Computed values

Within DFT-PBEsol, MgZnO2 (R-3m) is found to have a Voigt–Reuss–Hill shear modulus of 85.97 GPa, an aggregate Young's modulus Y (VRH) of 221.3 GPa and a relative energy vs. the Pmm2 polymorph of -21.89 meV atom⁻¹. Within PET-OMat-S (machine-learned potential), Sn2GeC (I212121) is found to have a Voigt–Reuss–Hill shear modulus of 38.91 GPa and an aggregate Young's modulus Y (VRH) of 98.57 GPa. calcite-type BO3V (R-3c, rhombohedral) was studied in PET-OMat-S (machine-learned potential), where its Voigt–Reuss–Hill shear modulus equals 79.02 GPa, its aggregate Young's modulus Y (VRH) equals 207.8 GPa, its elastic stiffness coefficient c11 equals 353.4 GPa, its elastic stiffness coefficient c12 equals 153.2 GPa, its elastic stiffness coefficient c13 equals 124.7 GPa and its elastic stiffness coefficient c33 equals 224.2 GPa. Pb4S2SeTe (P2/m, monoclinic) was studied in DFT-PBE, where its Voigt–Reuss–Hill shear modulus equals 26.99 GPa, its aggregate Young's modulus Y (VRH) equals 67.96 GPa, its polycrystalline Poisson's ratio ν (Hill average) equals 0.259, its longitudinal wave speed cL in a polycrystal equals 3.293 km s⁻¹ and its transverse wave speed cT in a polycrystalline solid equals 1.878 km s⁻¹. ordered GeSe0.5Te0.5 (P4/mmm, tetragonal) (at 1.5 gigapascals) was studied in DFT-r2SCAN, where its Voigt–Reuss–Hill shear modulus equals 48.77 GPa, its aggregate Young's modulus Y (VRH) equals 116.3 GPa, its elastic stiffness coefficient c11 equals 126.9 GPa, its elastic stiffness coefficient c12 equals 59.61 GPa, its elastic stiffness coefficient c13 equals 2.37 GPa and its elastic stiffness coefficient c33 equals 184.0 GPa. PtSi3Zr4 (Pm, monoclinic) was studied in MACE-MPA-0 (machine-learned potential), where its Voigt–Reuss–Hill shear modulus equals 72.10 GPa and its aggregate Young's modulus Y (VRH) equals 184.0 GPa. Within SevenNet-l3i5 (machine-learned potential), Hf2O6SnSr (P4/mmm, tetragonal) is found to have a Voigt–Reuss–Hill shear modulus of 79.88 GPa, an aggregate Young's modulus Y (VRH) of 206.2 GPa, an elastic stiffness coefficient c11 of 327.1 GPa, an elastic stiffness coefficient c12 of 85.05 GPa, an elastic stiffness coefficient c13 of 83.52 GPa and an elastic stiffness coefficient c33 of 319.4 GPa. Within MACE-MPA-0+D3(BJ) (machine-learned potential), Zn3H4O5 (P-3m1) is found to have a Voigt–Reuss–Hill shear modulus of 28.02 GPa, an aggregate Young's modulus Y (VRH) of 73.77 GPa, an elastic stiffness coefficient c11 of 142.2 GPa, an elastic stiffness coefficient c12 of 83.25 GPa, an elastic stiffness coefficient c13 of 20.55 GPa and an elastic stiffness coefficient c33 of 100.6 GPa. Within PET-OMAD-S (machine-learned potential), AuLiZn2 (Fm-3m, cubic) is found to have a Voigt–Reuss–Hill shear modulus of 21.58 GPa, an aggregate Young's modulus Y (VRH) of 59.94 GPa, an elastic stiffness coefficient c11 of 92.60 GPa, an elastic stiffness coefficient c12 of 88.72 GPa, an elastic stiffness coefficient c44 of 62.91 GPa and a polycrystalline Poisson's ratio ν (Hill average) of 0.389. ordered Cd0.5Zn0.5S (P3m1, trigonal) was studied in DFT-PBE, where its Voigt–Reuss–Hill shear modulus equals 22.52 GPa, its aggregate Young's modulus Y (VRH) equals 59.98 GPa, its elastic stiffness coefficient c11 equals 87.14 GPa, its elastic stiffness coefficient c12 equals 44.84 GPa and its elastic stiffness coefficient c13 equals 39.14 GPa. Within PET-OMAD-S (machine-learned potential), CaTiNP (R3m) is found to have a Voigt–Reuss–Hill shear modulus of 60.66 GPa, an aggregate Young's modulus Y (VRH) of 156.7 GPa, an elastic stiffness coefficient c11 of 176.0 GPa, an elastic stiffness coefficient c12 of 84.87 GPa, an elastic stiffness coefficient c13 of 96.94 GPa and an elastic stiffness coefficient c33 of 229.9 GPa. C (Fd-3m) was studied in GFN1-xTB (tight binding), where its Voigt–Reuss–Hill shear modulus equals 508.3 GPa, its aggregate Young's modulus Y (VRH) equals 1156 GPa, its elastic stiffness coefficient c11 equals 1068 GPa, its elastic stiffness coefficient c12 equals 261.2 GPa, its elastic stiffness coefficient c44 equals 593.2 GPa and its polycrystalline Poisson's ratio ν (Hill average) equals 0.137. As measured, it has a shear modulus of 535.7 GPa (295 K, Voigt-Reuss-Hill average of measured elastic constants), a Young's modulus of 1100 GPa (diamond, bulk), a C11 of 1076 GPa (diamond, 300 K), a C12 of 125.2 GPa (diamond), a C44 of 577.4 GPa (cubic, 298 K) and a Poisson's ratio of 0.07 (diamond, indenter). Within GFN1-xTB (tight binding), ordered Sn0.375Si0.625 (Cmm2, orthorhombic) is found to have a Voigt–Reuss–Hill shear modulus of 23.40 GPa, an aggregate Young's modulus Y (VRH) of 63.43 GPa, a polycrystalline Poisson's ratio ν (Hill average) of 0.355, a Vickers hardness predicted by an empirical model of 3.533 GPa, a longitudinal wave speed cL in a polycrystal of 4.983 km s⁻¹ and a transverse wave speed cT in a polycrystalline solid of 2.360 km s⁻¹. Within PET-MAD-S 1.6 (machine-learned potential), ordered Ga0.2Sc0.8N (I4/m, tetragonal) is found to have a Voigt–Reuss–Hill shear modulus of 142.8 GPa, an aggregate Young's modulus Y (VRH) of 345.4 GPa, an elastic stiffness coefficient c11 of 371.8 GPa, an elastic stiffness coefficient c12 of 123.4 GPa, an elastic stiffness coefficient c13 of 106.0 GPa and an elastic stiffness coefficient c33 of 368.0 GPa. As2B5NP2 (R3m, rhombohedral) was studied in PET-MAD-S 1.6 (machine-learned potential), where its Voigt–Reuss–Hill shear modulus equals 106.3 GPa, its aggregate Young's modulus Y (VRH) equals 263.4 GPa, its elastic stiffness coefficient c11 equals 285.3 GPa, its elastic stiffness coefficient c12 equals 151.3 GPa, its elastic stiffness coefficient c13 equals 50.02 GPa and its elastic stiffness coefficient c33 equals 440.1 GPa. RuO2 (P42/mnm) was studied in PET-OMat-S (machine-learned potential), where its Voigt–Reuss–Hill shear modulus equals 108.2 GPa, its aggregate Young's modulus Y (VRH) equals 284.9 GPa, its elastic stiffness coefficient c11 equals 304.7 GPa, its elastic stiffness coefficient c12 equals 226.6 GPa, its elastic stiffness coefficient c13 equals 189.2 GPa and its elastic stiffness coefficient c33 equals 553.3 GPa. C3Ge2HfSi4 (I-4m2, tetragonal) was studied in MACE-MPA-0 (machine-learned potential), where its Voigt–Reuss–Hill shear modulus equals 29.98 GPa, its aggregate Young's modulus Y (VRH) equals 82.41 GPa, its elastic stiffness coefficient c11 equals 162.2 GPa, its elastic stiffness coefficient c12 equals 60.75 GPa, its elastic stiffness coefficient c13 equals 93.32 GPa and its elastic stiffness coefficient c33 equals 177.2 GPa. Within PET-OMAD-S (machine-learned potential), BeHg2Mg2Te5 (R3m, rhombohedral) is found to have a Voigt–Reuss–Hill shear modulus of 12.53 GPa, an aggregate Young's modulus Y (VRH) of 34.04 GPa, an elastic stiffness coefficient c11 of 56.45 GPa, an elastic stiffness coefficient c12 of 30.28 GPa, an elastic stiffness coefficient c13 of 28.49 GPa and an elastic stiffness coefficient c33 of 74.44 GPa. Within PET-OMat-S (machine-learned potential), N8Si5Zr (I-4, tetragonal) is found to have a Voigt–Reuss–Hill shear modulus of 78.40 GPa, an aggregate Young's modulus Y (VRH) of 210.0 GPa, an elastic stiffness coefficient c11 of 277.6 GPa, an elastic stiffness coefficient c12 of 230.9 GPa, an elastic stiffness coefficient c13 of 171.5 GPa and an elastic stiffness coefficient c33 of 270.5 GPa. Within PET-OMat-S+D3(BJ) (machine-learned potential), GeI2P2Zn2 (C2, monoclinic) is found to have a Voigt–Reuss–Hill shear modulus of 17.63 GPa, an aggregate Young's modulus Y (VRH) of 44.47 GPa, a polycrystalline Poisson's ratio ν (Hill average) of 0.261, a longitudinal wave speed cL in a polycrystal of 3.399 km s⁻¹, a transverse wave speed cT in a polycrystalline solid of 1.934 km s⁻¹ and a θD from the mean sound velocity of 215.7 K. LiCuBr2 (P4/mmm) was studied in SevenNet-l3i5 (machine-learned potential), where its Voigt–Reuss–Hill shear modulus equals 11.35 GPa, its aggregate Young's modulus Y (VRH) equals 30.82 GPa, its elastic stiffness coefficient c11 equals 59.41 GPa, its elastic stiffness coefficient c12 equals 23.75 GPa, its elastic stiffness coefficient c13 equals 30.62 GPa and its elastic stiffness coefficient c33 equals 40.20 GPa. Within SevenNet-0 (machine-learned potential), GaN4Y3 (R-3m, rhombohedral) is found to have a Voigt–Reuss–Hill shear modulus of 43.99 GPa, an aggregate Young's modulus Y (VRH) of 120.7 GPa, an elastic stiffness coefficient c11 of 228.7 GPa, an elastic stiffness coefficient c12 of 141.0 GPa, an elastic stiffness coefficient c13 of 102.4 GPa and an elastic stiffness coefficient c33 of 258.1 GPa. ordered Al0.5Ga0.5N (R3m, rhombohedral) was studied in DFT-PBE, where its Voigt–Reuss–Hill shear modulus equals 110.9 GPa, its aggregate Young's modulus Y (VRH) equals 276.6 GPa, its elastic stiffness coefficient c11 equals 366.2 GPa, its elastic stiffness coefficient c12 equals 107.9 GPa and its elastic stiffness coefficient c13 equals 74.70 GPa. Within PET-MAD-S 1.6 (machine-learned potential), NaBCl4 (Cmcm) is found to have a Voigt–Reuss–Hill shear modulus of 4.47 GPa, an aggregate Young's modulus Y (VRH) of 11.90 GPa, a polycrystalline Poisson's ratio ν (Hill average) of 0.332, a longitudinal wave speed cL in a polycrystal of 2.955 km s⁻¹, a transverse wave speed cT in a polycrystalline solid of 1.483 km s⁻¹ and a θD from the mean sound velocity of 171.9 K.